Q: What does LDA give for Cd3Mg2Se3Te2 (#160) (-4.5% biaxial strain in the (10-10) plane) (remark: doubtful: the gap is so narrow that the bands may be crossed or inverted)?
A: The calculated direct band gap is 0.071 eV.

Task: estimate the HISS+SOC result for C4H9Cl2F3O3PTeSb (P21/c).
Answer: calculated direct band gap 4.282 eV and reciprocal of the direction-averaged inverse hole effective mass 3.124 m₀

Q: What does HSE06 give for Al2Ti2O7 (C2/c) (+0.75% uniaxial strain along [001])?
A: The calculated direct band gap is 5.449 eV.

Q: What does PBEsol give for ZnCu2SiS2Se2 (#42) (at 8 GPa)?
A: The calculated direct band gap is 1.145 eV.

Task: estimate the r2SCAN result for Sn2Pb5Te7 (#71) (Immm order with 43% unlike pairs).
Answer: calculated direct band gap 0.667 eV

Task: estimate the rMS-RPBEl result for CuAu-ordered CuInS2 (P-4m2) (-0.5% uniaxial strain along [110]) (remark: doubtful: the gap is so narrow that the bands may be crossed or inverted).
Answer: calculated direct band gap 0.144 eV
Measurements on unstrained CuInS2 (chalcopyrite, I-42d) find a band gap of 1.5 eV.

Q: What does HSE06 give for CdGe2ZnO4 (#44)?
A: The calculated direct band gap is 2.243 eV.

Task: estimate the TPSS result for AlB4N5 (#82) (-3% uniaxial strain along [001]).
Answer: calculated direct band gap 5.008 eV

Task: estimate the PBEsol result for Sc3GaAl2N6 (Cm) (+1.6% uniaxial strain along [001]).
Answer: calculated direct band gap 2.628 eV

Q: What does r2SCAN give for Mg2Hg3Te5 (I-4m2) (+1.6% biaxial strain in the (001) plane)?
A: The calculated direct band gap is 0.631 eV.

Task: estimate the HSE06 result for C8H4Cr2S8P2 (#64).
Answer: calculated direct band gap 2.021 eV and reciprocal of the direction-averaged inverse hole effective mass 1.217 m₀

Q: What does PBE0 give for AlO (Imm2) (-3% biaxial strain in the (010) plane)?
A: The calculated direct band gap is 3.761 eV.

Q: What does sX-LDA give for C14H24Ge2 (C2/m) (at 4 GPa)?
A: The calculated direct band gap is 4.990 eV.

Task: estimate the HSE06 result for Al2B4As3PSb2 (#8).
Answer: calculated direct band gap 1.279 eV and reciprocal of the direction-averaged inverse hole effective mass 0.272 m₀

Q: What does HSE06 give for delta-potassium hexafluoroaluminate (-2% biaxial strain in the (001) plane)?
A: The calculated direct band gap is 8.742 eV, the strain energy is 5.434 meV atom⁻¹ and the half-trace of the in-plane stress tensor (compression negative) is -2.381 GPa.

Q: What does PBEsol give for Cu2HgSiS2TeSe (P1) (-1.5% biaxial strain in the (001) plane)?
A: The calculated direct band gap is 0.255 eV.

Task: estimate the AK13 result for SrBiCuS2Se (Cmcm).
Answer: calculated direct band gap 1.711 eV

Q: What does HSE06 give for ordered Ga0.4Al0.6P (#8)?
A: The calculated direct band gap is 2.798 eV.

Task: estimate the r2SCAN result for skippenite (Bi2Se2Te).
Answer: calculated direct band gap 1.102 eV
Experiment gives Bi2Se2Te (alloy, R-3m) a band gap of 0.25 eV (ARPES at 10-80 K).

Task: estimate the rev-vdW-DF2 result for PdSBr (C2/m) (-1.5% biaxial strain in the (001) plane).
Answer: calculated direct band gap 0.844 eV

Task: estimate the HSE06 result for PdLu2BaO5 (#127) (on the lattice of BaLa2PdO5).
Answer: calculated direct band gap 3.701 eV and median energy of optical transitions 8.686 eV

Q: What does r²SCAN0 give for CrOBrCl3 (P1) (remark: doubtful: a missing or small moment may come from starting with too little spin, or none)?
A: The calculated direct band gap is 1.254 eV.

Q: What does evGW0@r²SCAN give for ZnCaSeTe (#160)?
A: The calculated direct band gap is 1.591 eV.

Task: estimate the HISS result for C18H12N2O2 (#5) (at 2 GPa).
Answer: calculated direct band gap 3.874 eV

Task: estimate the rev-vdW-DF2 result for AlSBr (#156).
Answer: calculated direct band gap 2.364 eV

Q: What does HSE06 give for AlInLi2SSe3 (#1)?
A: The calculated direct band gap is 3.400 eV and the median energy of optical transitions is 7.117 eV.

Q: What does r2SCAN give for NbPbBaNaO6 (#216)?
A: The calculated direct band gap is 1.991 eV.

Q: What does HSE06 give for TiHfSSe3 (#6)?
A: The calculated direct band gap is 0.756 eV.

Task: estimate the LDA (VWN) result for HfPb2O4 (#139) (at 15 GPa).
Answer: calculated direct band gap 1.742 eV

Task: estimate the HSE06+D3(BJ) result for C6H8O2 (#15) (at 2 GPa).
Answer: calculated direct band gap 3.522 eV

Q: What does WC give for Ga4AlP5 (I-4m2) (at 4.5 GPa)?
A: The calculated direct band gap is 1.393 eV.

Q: What does HSE12 give for face-centered cubic Rn?
A: The calculated direct band gap is 6.256 eV and the reciprocal of the direction-averaged inverse hole effective mass is 1.145 m₀.